Computed values

Experimentally, GaAs (F-43m) has an ionisation energy of 5.4 eV ((001) face, c(2x8) reconstruction, corrected value, ultraviolet photoemission). LDA gives the (001) surface of SC16 GaAs (Pa-3) (3.5 Å film) an E_vac − E_VBM of 5.55 eV.
vdW-DF-cx predicts that a two-dimensional crystal of LaOI (P4/nmm) (N = 2 layers) has an E_vac − E_VBM of 6.54 eV.
In experiments on Cu2SnS3 (Cc), the ionisation energy is 5.18 eV (powder, photoemission yield spectroscopy). SCAN gives a (010)-oriented Cu2SnS3 surface (Cc) (slab thickness = 11.4 Å) an E_vac − E_VBM of 5.09 eV.
PW91 predicts that a (010)-oriented CoP2 surface (P21/c) (slab thickness = 5.5 Å) has an E_vac − E_VBM of 5.20 eV.
PBE gives the (100) surface of theta-Al2O3 (C2/m) (11.6 Å film) an E_vac − E_VBM of 6.93 eV.
PBEsol predicts that a (10-10)-oriented CsICl2 surface (R-3m) (slab thickness = 5.4 Å) has an E_vac − E_VBM of 5.80 eV.
PBEsol predicts that a (010)-oriented Ba2LaTaO6 surface (C2/m) (slab thickness = 6.1 Å) has an E_vac − E_VBM of 4.24 eV.
HSE06@PBE gives a (11-20)-oriented BaZrS3 surface (P3m1) (slab thickness = 6.7 Å) an E_vac − E_VBM of 6.01 eV.
PBE predicts that a (010)-oriented Ba6SiGeI4 surface (Fdd2) (slab thickness = 10.7 Å) has an E_vac − E_VBM of 2.63 eV.
PBE0@PBE predicts that a (010)-oriented Al3P2As surface (Imm2) (slab thickness = 11.8 Å) has an E_vac − E_VBM of 6.31 eV.
Measurements on SiO2 (amorphous) find an ionisation energy of 9.4 eV. RPBE gives the (100) surface of SiO2 (Pna21) (10.2 Å film) an E_vac − E_VBM of 6.78 eV.
rVV10 gives a two-dimensional crystal of Cd2AsPSe6 (R3) (N = 2 layers) (remark: doubtful) an E_vac − E_VBM of 5.93 eV.
optB88-vdW gives a (10-10)-oriented wurtzite SiGe surface (P63mc) (H-terminated 16.9 Å slab) an E_vac − E_VBM of 4.59 eV.
PBE0@PBE gives a (110)-oriented Pb2SSe surface (P4/mmm) (slab thickness = 6.0 Å) an E_vac − E_VBM of 5.07 eV.
r²SCAN+D3(BJ) predicts that a sheet of NbS2Br2 (P-1) (2 layers) has an E_vac − E_VBM of 5.81 eV.
PBE+D3(BJ) gives a sheet of Sn2S3Se (Pmc21) (2 layers) (remark: doubtful) an E_vac − E_VBM of 6.08 eV.
PBEsol gives a (11-20)-oriented MgPbSSe surface (R3m) (slab thickness = 8.1 Å) an E_vac − E_VBM of 5.15 eV.
PBEsol gives the (101) surface of TlSe-type InTlTe2 (I4/mcm) (5.4 Å film) (remark: doubtful: the cells may differ in a second way, such as a distortion that only some of them made, so their differences needn't come from the stated change) an E_vac − E_VBM of 4.88 eV.
PBEsol+D3(BJ) gives a two-dimensional crystal of BiSbTe3 (P21/m) (1L) an E_vac − E_VBM of 5.00 eV.
rSCAN gives a (11-20)-oriented GaAlN2 surface (R3m) (slab thickness = 7.9 Å) an E_vac − E_VBM of 5.90 eV.
PBEsol predicts that a sheet of In6TeS5 (remark: doubtful) has an E_vac − E_VBM of 6.31 eV.
PBEsol gives a (110)-oriented zinc-blende SnGe surface (H-terminated 11.0 Å slab) an E_vac − E_VBM of 4.45 eV.
PBEsol predicts that a (100)-oriented ZrTiO4 surface (Pmma) (slab thickness = 3.9 Å) has an E_vac − E_VBM of 7.13 eV.
LAK predicts that a (10-10)-oriented wurtzite AlP surface (P63mc) (slab thickness = 13.4 Å) has an E_vac − E_VBM of 6.10 eV.
HSE06 gives the (100) surface of Ga4AlPAs4 (I-4m2) (4.0 Å film) an E_vac − E_VBM of 5.78 eV.
HSE06@PBE predicts that a two-dimensional crystal of Ga4TeSe3 (remark: doubtful) has an E_vac − E_VBM of 6.00 eV.
LDA gives a two-dimensional crystal of BiSb3Se2Te4 (Pm) (N = 2 layers) (remark: doubtful) an E_vac − E_VBM of 4.83 eV.
HSE06@PBE predicts that a sheet of Mo2Te3S (Cm) (2 layers) (remark: doubtful) has an E_vac − E_VBM of 4.51 eV.
MS2 predicts that a (010)-oriented In3Al2GaP3As3 surface (Cm) (slab thickness = 12.3 Å) has an E_vac − E_VBM of 5.42 eV.
When WS2 (R3m) is measured, the ionisation energy is 5.74 eV (film, 1 layer). PBE+D3(BJ) predicts that a sheet of 3R-WS2 (R3m) (2 layers) (remark: doubtful) has an E_vac − E_VBM of 5.21 eV.
TPSS predicts that a (010)-oriented film of ZrO2 (t ≈ 8 Å, outermost Zr atoms replaced with Hf) has an E_vac − E_VBM of 3.80 eV.
HSE06@PBE predicts that a (001)-oriented cristobalite-type GeO2 surface (P41212) (slab thickness = 5.5 Å) has an E_vac − E_VBM of 9.57 eV.